DFT results

corundum-type gallia by AM05 -> theoretical band gap 2.44 eV; vs lab value: band gap 5.1 eV (α, corundum)
Ga2TeSe, sheet by r²SCAN -> theoretical band gap 1.75 eV
AsPS₃ [P2₁/c], sheet, 1 ML by PBE+D3(BJ) -> theoretical band gap 2.09 eV
NbCrAlC [P6̄m2] by r²SCAN -> theoretical band gap 0.00 eV
Ba4SnPbO8 [P2/m] by HSE06@PBE -> theoretical band gap 2.64 eV
niobium(II) oxide (NbO) [Pm3̄m], (110) surface plane, d_slab = 9.9 Å by LDA -> theoretical band gap 0.00 eV; vs lab value: bulk NbO (Pm-3m): band gap 0 eV (a metal, no gap)
calcium monosilicide (CaSi), (001) film, ~8 Å thick, outermost Ca replaced by La by PBE -> theoretical band gap 0.00 eV
InSb₂Se₄Br [C2/m] by PBE+D3(BJ) -> theoretical band gap 0.95 eV; vs lab value: band gap 1.35 eV (UV-vis diffuse reflectance)
InGa₃Al₂N₆ [Cm] by HSEsol -> theoretical band gap 2.82 eV
Cu3Ru [Pm-3m] by PBE -> theoretical band gap 0.00 eV
K₂WBr₅Cl [I4mm] by PBE -> theoretical band gap 0.00 eV
LaScTe3 [P3m1], sheet, 2 layers by LDA (remark: doubtful: the gap is so narrow that the bands may be crossed or inverted) -> theoretical band gap 0.04 eV